Calculations on HfIn6 in Fm-3m with PBEsol yield a lowest ω_opt(Γ) (< 0 if imaginary) of 13.91 cm^-1, an electron-phonon coupling parameter of 0.854 and an electron mean free path at room temperature of 4.845 nm.
Calculations on rhombohedral Bi3SbSe2Te4 in R3m, no. 160 (+1.5% uniaxial deformation along [1-100], cell otherwise fixed) with HSE06+D3(BJ) yield a calculated smallest valence-to-conduction band gap at the same k-point of 0.633 eV, an E_strain of 1.880 meV/atom and a tension-positive uniaxial stress of 1.308 GPa.
With r2SCAN+rVV10, we obtain for NiSn in P63/mmc an atomic volume of 16.8 Å3/atom. Measurements on NiSn (P63/mmc) find a volume of 18.18 Å³/atom (diffraction).
Calculations on hexagonal AuIrO2 in P63/mmc, no. 194 with HSE12s yield a calculated smallest valence-to-conduction band gap at the same k-point of 2.996 eV.
With HSE06, we obtain for tetragonal Ba2InO3Br in P4/nmm, no. 129 (remark: doubtful: it includes the strain energy of another functional's geometry) a heat of formation of -2.31 eV atom⁻¹.
With LDA, we obtain for triclinic MgCdSn2P2As2 in P1, no. 1 an atomic volume of 25.8 Å3/atom.
With PBEsol, we obtain for trigonal ZnCd3Te4 in P3m1, no. 156 an atomic volume of 32.6 Å3/atom.
With WC, we obtain for monoclinic InGaAl2SbAs3 in Cm, no. 8 a calculated VBM–CBM gap of 0.00 eV.
Calculations on cubic Si4GeC3 in P-43m, no. 215 with LDA yield an average DOS within approximately ±0.4 eV of the Fermi level of 0.165 states/eV per atom and a mixing energy relative to SiC and SiGe in the F-43m structure of 397.1 meV/atom.
Calculations on orthorhombic Ta4ZrNbW2Co4 in Amm2, no. 38 with r2SCAN yield an atomic volume of 15.2 Å3/atom.
Calculations on hexagonal barium nickel trioxide in P63mc, no. 186 (+2.4% uniaxial deformation along [1-100], cell otherwise fixed) with MACE-MPA-0 (machine-learned potential) yield an E_strain of 4.104 meV/atom and a tension-positive uniaxial stress of 3.968 GPa.
With r2SCAN+D3(BJ), we obtain for orthorhombic Tl2O2ClI in Pmm2, no. 25 a lattice parameter along the a axis of 3.839 angstrom, a b of 4.162 angstrom, a c of 8.859 angstrom, a ρ_calc of 7.076 g/cm3, a mean distance to the closest neighbouring atom of 2.401 angstrom and an average distance from Cl to its 2 nearest neighbors of 2.652 angstrom.
Calculations on hexagonal Ti3AuN in P63/mmc, no. 194 with MS2 yield an average DOS within approximately ±0.2 eV of the Fermi level of 0.791 states/eV per atom.
Calculations on hexagonal Ti2AgCuAl2 in P-6m2, no. 187 with EAM (force field) (remark: doubtful: it relaxed to a cell whose proportions differ from the given one's by over 8%; without LO-TO splitting) yield a highest optical phonon frequency at Γ of 287 cm^-1.
Calculations on orthorhombic CdAsP in I212121, no. 24 with B1WC (remark: doubtful: it includes the strain energy of another functional's geometry) yield a mixing energy relative to CdAs2 and CdP2 in the I4122 structure of 22.80 meV/atom.
With r2SCAN, we obtain for tetragonal TiSiC2 in P-4m2, no. 115 (+1.6% strain applied along the [100] axis) an atomic volume of 11.9 Å3/atom.
With PET-OMat-S (machine-learned potential), we obtain for trigonal InGa5P4As2 in P3m1, no. 156 an elastic stiffness coefficient c44 of 34.93 GPa, a Poisson's ratio (Voigt–Reuss–Hill average) of 0.248, an empirically estimated Vickers hardness of 5.939 GPa, a longitudinal wave speed c_L in a polycrystal of 5.112 km s⁻¹, a shear sound speed (polycrystalline) of 2.959 km s⁻¹ and an elastic Debye temperature θ_D of 345.3 K.
With HSEsol, we obtain for cubic Ba3AsCl3 in Pm-3m, no. 221 a calculated VBM–CBM gap of 1.57 eV.
Calculations on CsVOBrCl3 in P1 (+1% biaxial strain in the (100) plane) with PBEsol yield a calculated VBM–CBM gap of 0.93 eV.
Calculations on tetragonal TiZrGe2As2 in P4mm, no. 99 with PBEsol yield an elastic stiffness coefficient c33 of 242.5 GPa, an elastic stiffness coefficient c44 of 63.38 GPa, a Poisson's ratio (Voigt–Reuss–Hill average) of 0.226, a longitudinal wave speed c_L in a polycrystal of 5.793 km s⁻¹, a shear sound speed (polycrystalline) of 3.448 km s⁻¹ and an elastic Debye temperature θ_D of 439.6 K.
With HSE06, we obtain for tetragonal Li2PbGeS4 in I-42m, no. 121 a calculated VBM–CBM gap of 3.09 eV. Measurements on it find a band gap of 2.41 eV.
With CAM-B3LYP+SOC, we obtain for PtN2O2 in R-3m (at 1 GPa) a calculated VBM–CBM gap of 6.68 eV.
Calculations on SrZn2F6 in P-31m with r2SCAN yield a lattice parameter along the a axis of 5.308 angstrom, a c of 5.214 angstrom, a ρ_calc of 4.338 g/cm3, a mean distance to the closest neighbouring atom of 2.075 angstrom, a shortest F–neighbor distance in the first coordination shell of 2.029 angstrom and a maximum distance from F to its first-shell neighbors of 2.029 angstrom.
With r2SCAN, we obtain for orthorhombic LaAlOTe2 in Pca21, no. 29 an incompressibility of 50 GPa.
With r2SCAN, we obtain for orthorhombic BaSeBr in Immm, no. 71 a lattice parameter along the a axis of 4.647 angstrom, a b of 6.185 angstrom, a c of 15.46 angstrom, a ρ_calc of 4.426 g/cm3, a mean distance to the closest neighbouring atom of 2.993 angstrom and a shortest Se–neighbor distance in the first coordination shell of 2.403 angstrom.
With HSE06, we obtain for tetragonal Hf3ScTi4P4 in I4mm, no. 107 a heat of formation of -1.24 eV atom⁻¹.
With PBEsol, we obtain for rhombohedral V3N2 in R-3c, no. 167 (remark: without LO-TO splitting) a highest optical phonon frequency at Γ of 663 cm^-1.
With PET-OMAD-S (machine-learned potential), we obtain for CsRbAgSb in Ama2 an incompressibility of 15 GPa.
With r2SCAN+rVV10, we obtain for rhombohedral InAu2Sb in R-3m, no. 166 an atomic volume of 22.5 Å3/atom.
With B1WC, we obtain for Zn6TeS4Se in Cm a calculated VBM–CBM gap of 2.69 eV.
Calculations on tetragonal NbAu6Ga in P4/mmm, no. 123 with BEEF-vdW yield a heat of formation of 0.08 eV atom⁻¹.
With rVV10, we obtain for trigonal HfSn4S6Se4 in P3m1, no. 156 (remark: without LO-TO splitting) a highest optical phonon frequency at Γ of 321 cm^-1.